DFT results

PBEsol gives a barium hafnium sulfide(10-10) slab (space group R-3c, #167) (film thickness 6.1 Å) an E<sub>vac</sub> − E<sub>CBM</sub> of 3.94 eV.
vdW-DF-cx gives an isolated sheet of IrNi<sub>3</sub>Se<sub>8</sub> (space group P-3m1, #164) (1-layer) an electronic density of states near the Fermi level (within about 0.2 eV) of 0.555 states/eV per atom.
r²SCAN gives Cd<sub>In</sub> in Ba<sub>2</sub>AuInO<sub>4</sub> (space group P4/mmm, #123) (sublattice concentration 1/4) an a-axis length of 4.155 angstrom, a lattice constant c of 8.611 angstrom, an avg. dopant–NN distance (6 neighbors) of 2.210 angstrom and a per-atom volume change ΔV/V<sub>0</sub> of 0.713 %.
HSE06 predicts that Vac<sub>Mg</sub><sup>×</sup> (site 2 of 2) in Mg<sub>7</sub>TiH<sub>16</sub> (space group Fm-3m, #225) (vs. pure elements, 24 atoms/cell) (remark: doubtful: it includes the strain energy of another functional's geometry) has a ΔE<sub>f</sub> of 2.16 eV.
PBEsol gives Ag<sub>5</sub>Al<sub>7</sub> (space group P2/m, #10) an electronic density of states near the Fermi level (within about 0.4 eV) of 0.335 states/eV per atom.
PBEsol gives HfW<sub>2</sub>MoSi<sub>7</sub>As (space group Amm2, #38) (two dopants in close proximity) (remark: doubtful: the reference from which the result counts may be unsound) a pair interaction energy (negative = attractive) of 0.020 eV.
PBEsol gives CaMgF<sub>4</sub> (space group I4<sub>1</sub>md, #109) an incompressibility of 79 GPa.
rVV10 gives an isolated sheet of ordered WS<sub>1.5</sub>Te<sub>0.5</sub> (space group C2/m, #12) (2-layer-thick film) an E<sub>vac</sub> − E<sub>CBM</sub> of 3.54 eV.
rVV10 predicts that Vac<sub>Ta</sub><sup>×</sup> in Ta<sub>2</sub>NbMoSe<sub>8</sub> (space group Imm2, #44) (vs. pure elements, 24 atoms/cell) has a ΔE<sub>f</sub> of 3.34 eV.
HSE06 gives a MgZn<sub>2</sub>S<sub>2</sub>Te(100) slab (space group Imm2, #44) (film thickness 4.0 Å) a specific surface energy of 0.27 J/m2.
r²SCAN predicts that Au4Li3 (space group Immm) has an a-axis length of 2.831 angstrom, a lattice parameter b of 3.775 angstrom, a lattice constant c of 20.35 angstrom, a ρ of 12.35 g/cm³, a mean nearest-neighbor separation of 2.715 angstrom and a mean Li–neighbor distance (12 nearest neighbors) of 2.800 angstrom.
PBEsol predicts that Vac<sub>Mo</sub><sup>×</sup> (site 3 of 5) in Mo<sub>12</sub>PtGe<sub>3</sub> (space group Pmmm, #47) (vs. pure elements, 32 atoms/cell) has a ΔE<sub>f</sub> of 2.75 eV.
LDA gives Ni substituting for Rh in Ba2RuRhGe2 (space group P-4m2) (1 in 4) an electronic density of states near the Fermi level (within about 0.4 eV) of 0.626 states/eV per atom.
r²SCAN gives BaMnPF (space group P4/nmm) a magnetic moment of 1.21 μB/atom.
r²SCAN+rVV10 predicts that Mg substituting for Na in K2NaInBr4 (space group P2/m) (1 in 4) has a theoretical widest gap in the density of states around E<sub>F</sub> of 2.699 eV and a theoretical HOMO-LUMO gap of 0.000 eV.
optB88-vdW predicts that Ru<sub>Mo</sub> in Cr3Si-type Mo<sub>3</sub>Al (sublattice concentration 1/24) (remark: doubtful: it includes the strain energy of another functional's geometry) has a substitution energy E<sub>sub</sub> of 0.06 eV.
r²SCAN predicts that Na<sub>i</sub><sup>×</sup> in NaRuBi<sub>2</sub>O<sub>6</sub> (space group R3, #146) (vs. pure elements, 30 atoms/cell) has a ΔE<sub>f</sub> of -0.53 eV.
r²SCAN+SOC gives Bi<sub>Si</sub> (site 5 of 6) in Ti<sub>3</sub>VSi<sub>8</sub> (space group C2, #5) (sublattice concentration 1/24) an electronic density of states near the Fermi level (within about 0.4 eV) of 0.416 states/eV per atom.
PBEsol gives Vac<sub>Ag</sub><sup>×</sup> in Ag<sub>4</sub>SnBi (space group F-43m, #216) (supercell of 24 atoms) an electronic density of states near the Fermi level (within about 0.4 eV) of 0.347 states/eV per atom.
PBEsol predicts that W<sub>Mn</sub> in L21 Co<sub>2</sub>MnGa (sublattice concentration 1/8) has a substitution energy E<sub>sub</sub> of 0.17 eV.
PBEsol gives Cu8Pt3 (space group C2/m) a formation energy from the elements of -0.12 eV per atom.
PBEsol gives KLaNb<sub>2</sub>O<sub>6</sub> (space group I-42m, #121) a formation energy from the elements of -2.83 eV per atom.
r²SCAN gives a NbIr(001) slab (space group Pmma, #51) (film thickness 4.8 Å) an electronic density of states near the Fermi level (within about 0.4 eV) of 0.769 states/eV per atom.
HSEsol predicts that Pr<sub>2</sub>Fe<sub>2</sub>O<sub>3</sub>Se<sub>2</sub> (space group I4/mmm, #139) has a magnetic moment of 1.33 μB/atom.
PBEsol gives Ge<sub>P</sub> (site 3 of 10) in SrSi<sub>7</sub>P<sub>10</sub> (space group P1, #1) (sublattice concentration 1/20) a substitution energy E<sub>sub</sub> of 1.36 eV.
BEEF-vdW gives Ga<sub>7</sub>Te<sub>10</sub> (space group R32, #155) (remark: doubtful: it includes the strain energy of another functional's geometry) a formation energy from the elements of -0.33 eV per atom. In experiments on Ga7Te10 (R32), the formation enthalpy is -958 kJ/mol (relying on a tabulated enthalpy of Ga₂Te₃, at 298 K, by the electromotive force method).
r²SCAN gives MgCuSiO4 (space group Imma) an atomic volume of 9.6 A^3/atom.
PBEsol predicts that Ag<sub>Ir</sub> (next to 3 Ce and 6 Sn) in CeIrSn (space group P-62m, #189) (sublattice concentration 1/9) (remark: doubtful) has a total spin moment m<sub>s</sub> of the cell of 2.841 μB.
PET-MAD-S 1.6+D3(BJ) (machine-learned potential) gives In<sub>5</sub>NP<sub>4</sub> (space group R3m, #160) an incompressibility of 75 GPa.
r²SCAN predicts that Sc6As2SeS3 (space group C2) has an incompressibility of 96 GPa.
PBEsol gives a slab model of the (001) surface of Sc<sub>2</sub>Ti<sub>2</sub>CBi<sub>2</sub> (~15 Å thick, indexed on the ordered crystal's axes, outermost Sc replaced by Lu) a work function of 3.01 eV.
PBEsol+SOC gives a GdMn<sub>2</sub>Si<sub>2</sub>(100) slab (space group I4/mmm, #139) (film thickness 3.9 Å) a work function of 4.15 eV.